Computed values

* BiInO₂ (P6₃/mmc, #194): DFT-PBEsol V/N 16.7 Å3/atom
* KAlBiH (P3m1): DFT (LDA) V/N 24.3 Å3/atom
* Bi₂TmSe₄Br (P4/mmm, #123): MACE-MPA-0 (machine-learned potential) V/N 29.2 Å3/atom
* MoW₄Nb (C2/m, #12), at 2 GPa: PET-OMAD-S (machine-learned potential) V/N 15.8 Å3/atom
* D022-Ga₃Ti: DFT-r2SCAN V/N 15.5 Å3/atom [lab value: volume = 15.67 Å³/atom (diffraction)]
* L12 Pd₃V: DFT-r2SCAN V/N 14.6 Å3/atom [lab value: Pd3V (I4/mmm): volume = 14.34 Å³/atom (diffraction)]
* YTe (P4/nmm, #129): DFT-PBEsol V/N 27.9 Å3/atom [lab value: YTe (Fm-3m): volume = 28.30 Å³/atom (diffraction)]
* In₃Os (P4₂/mnm, #136): HISS V/N 22.3 Å3/atom
* SnNi₈ (I4/mmm, #139): HSE03 (remark: doubtful: it relaxed to a cell whose proportions differ from the given one's by over 8%) V/N 12.0 Å3/atom
* AlAuCa (P6̄2m, #189): DFT-HSE06 V/N 21.6 Å3/atom
* MgCd₅S₄Te₂ (Pmm2, #25): DFT-PBEsol V/N 27.3 Å3/atom
* Cu₂AuZr (Pmm2, #25): DFT-r2SCAN V/N 15.7 Å3/atom